DFT results

hexagonal Nb₄C₂PS (P6̄m2) was studied in r2SCAN meta-GGA, where its crystal density equals 6.931 g/cm3, its average nearest-neighbour interatomic distance equals 2.309 Å, its unit-cell parameter a equals 3.317 Å, its unit-cell edge length c equals 11.53 Å and its mean distance d_avg of the 3 nearest atoms from the Nb site equals 2.218 Å.
Within GFN1-xTB (tight binding), wurtzite InAs (-1% [112̄0] uniaxial strain) (remark: without LO-TO splitting) is found to have a highest optical phonon frequency at Γ of 234 cm^-1. When InAs (P63mc) is measured, the highest zone-centre phonon is 217.2 cm⁻¹ (nanostructure, 78 K, Raman scattering).
tetragonal InBi (P4/nmm) (strained +1.5% in shear between [100] and [001]) was studied in r2SCAN meta-GGA (remark: doubtful: it relaxed to a cell whose proportions differ from the given one's by over 8%; without LO-TO splitting), where its highest optical phonon frequency at Γ equals 137 cm^-1.
tetragonal YSn₂N₃ (I4/mmm) was studied in RPA@r2SCAN, where its ΔE_f equals -0.2 eV atom⁻¹.
Within PET-OMat-S (machine-learned potential), trigonal B₄P₃Sb (P3m1) (+0.5% [11̄00] uniaxial strain) is found to have a softest optical mode frequency at q = 0 (negative if unstable) of 97.01 cm^-1.
Within r2SCAN meta-GGA, monoclinic Na₂Li₂PtO₄ (C2/m) is found to have a ΔE_f of -1.5 eV atom⁻¹.
trigonal SrZrAu₂Zn₂ (P3̄m1) was studied in r2SCAN meta-GGA, where its crystal density equals 9.035 g/cm3, its average nearest-neighbour interatomic distance equals 2.805 Å, its unit-cell parameter a equals 4.513 Å, its unit-cell edge length c equals 7.332 Å and its mean distance d_avg of the 7 nearest atoms from the Au site equals 2.787 Å.
Au2PdSn (R3m) was studied in r2SCAN+D3(BJ)-ATM, where its calculated VBM–CBM gap equals 0.0 eV.